DFT results

normal spinel magnesium gallium oxide by GFN1-xTB (tight binding) → volume 11.0 Å³/atom
Pb3HfNb2O9 (Cmmm, no. 65), +1% biaxial strain parallel to (001) by DFT-LDA → volume 13.4 Å³/atom
MgAl3B8 (Pmmm, no. 47), +2.4% biaxial strain parallel to (001) by DFT (PBEsol) → lattice constant a 3.344 Å, lattice constant b 5.365 Å, lattice constant c 6.009 Å, density 2.953 g/cm³, mean distance to the nearest neighbour 1.965 Å, shortest distance from B to its first shell of neighbours 1.733 Å
HfZr2NbO8 (R-3m, no. 166) by DFT (PBEsol) → lattice constant a 3.555 Å, lattice constant c 34.80 Å, density 7.609 g/cm³, mean distance to the nearest neighbour 2.162 Å, shortest distance from Hf to its first shell of neighbours 2.174 Å, longest distance from Hf to its first shell of neighbours 2.175 Å
2H-tin(IV) sulfide (P-3m1, no. 164), +0.8% biaxial strain parallel to (0001) by MACE-MPA-0+D3(BJ) (machine-learned potential) → volume 22.4 Å³/atom
CuTe (copper(II) telluride) (F-43m, no. 216) by DFT (PBEsol) → volume 24.3 Å³/atom [experiment: CuTe (Pmmn): volume 22.45 Å³/atom (diffraction)]
Cd5PbTe6 (C2/m, no. 12) by PET-MAD-S 1.6 (machine-learned potential) → volume 29.2 Å³/atom
Al3B5N8 (C2) by BLYP → theoretical smallest direct gap 2.995 eV
NbMoS4 (P-6m2) by GFN1-xTB (tight binding) (remark: doubtful: it relaxed to a cell whose proportions differ from the given one's by over 8%) → density of states within about 0.2 eV of the Fermi level 0.744 states/eV per atom
chalcopyrite silver aluminium telluride by DFT (PBE) → density 5.152 g/cm³, mean distance to the nearest neighbour 2.699 Å, lattice constant a 6.409 Å, lattice constant c 12.24 Å, mean distance from the Te site to its 4 nearest neighbours 2.736 Å [experiment: a = 6.309, c = 11.85 Å (chalcopyrite, 298 K)]
cubic strontium titanium oxide (Pm-3m, no. 221), +2.4% biaxial strain parallel to (110) by PET-OMAD-S (machine-learned potential) (remark: without LO-TO splitting) → highest zone-center phonon 512 cm-1 [experiment: unstrained SrTiO3 (cubic perovskite, Pm-3m): highest zone-centre phonon 546 cm⁻¹ (earlier experimental reports)]
cubic caesium antimonide, at a pressure of 1 GPa by DFT (PBEsol) → lattice constant a 8.833 Å, density 5.017 g/cm³, mean distance to the nearest neighbour 3.825 Å, shortest distance from Cs to its first shell of neighbours 3.825 Å, longest distance from Cs to its first shell of neighbours 3.825 Å, change in volume -6.848 % [experiment: Cs3Sb (Fm-3m) at ambient pressure: a = 9.128 Å (powder); Cs3Sb (cubic, Fm-3m) at ambient pressure: density 4.4 g/cm³]